Simulation summary

cubic Al6Ca4O13 [#217] by rigid-ion Morse (force field) => volume 14.6 Å³/atom [measured: volume 15.12 Å³/atom (diffraction)]
orthorhombic Al2Cu [#63], neutral Cu-site vacancy, 36-atom cell, Al-rich by revPBE (remark: doubtful: it includes the strain energy of another functional's geometry) => formation energy 0.57 eV
hexagonal BrMoP [#186], nanosheet, 2 layers by PET-MAD-S 1.6+D3(BJ) (machine-learned potential) => cleavage energy 0.58 J/m2
GaPb2Sn2 [P2/c], (100) surface, 12.2 Å film by PET-OMat-S (machine-learned potential) => surface energy 0.31 J/m2
rhombohedral CNNbTi [#160], (11-20)-oriented surface, 4.6 Å film by GGA-PBE => density of states within about 0.2 eV of the Fermi level 0.491 states/eV per atom
Li2TaNbO6 [R3] by GGA-PBE => bulk modulus 111 GPa
orthorhombic O4TiV [#26] by MACE-MPA-0 (machine-learned potential) => volume 16.8 Å³/atom
hexagonal CoPd [#187], (11-20)-oriented surface, 8.0 Å film by r²SCAN (remark: doubtful: it includes the strain energy of another functional's geometry) => surface energy 1.73 J/m2
B20 CoGe [#198], Fe substituting for Co, 1 in 16 by GGA-PBE => substitution energy 0.25 eV
MoVSTe3 [P3m1], neutral Mo-on-V antisite, 24-atom cell, from the pure elements by PET-OMat-S (machine-learned potential) (remark: doubtful: it includes the strain energy of another functional's geometry) => formation energy 0.26 eV
beta-N4Si3 [#176], S substituting for N (site 1 of 2), 1 in 24 by r2SCAN+rVV10 => net spin moment of the cell 1 μB, largest spin moment on one atom 0.037 μB
ZnSiN2 [R3m], (11-20) surface, 4.6 Å film by optB88-vdW => electron affinity 4.56 eV
monoclinic B2Nb2O7S [#8] by MACE-MPA-0 (machine-learned potential) => formation energy -2.25 eV/atom
rhombohedral AuCu3 [#166] by GGA-PBEsol => volume 13.1 Å³/atom [measured: AuCu3 (Pm-3m): volume 13.08 Å³/atom (diffraction)]
WMoO4 [Cm], sheet, 5 layers by CHGNet 0.3.0+D3(BJ) (machine-learned potential) => cleavage energy 0.36 J/m2
trigonal BrI5Pb3 [#156], Te substituting for I (site 1 of 5), 1 in 20 by SevenNet-0 (machine-learned potential) (remark: doubtful: it includes the strain energy of another functional's geometry) => substitution energy 1.22 eV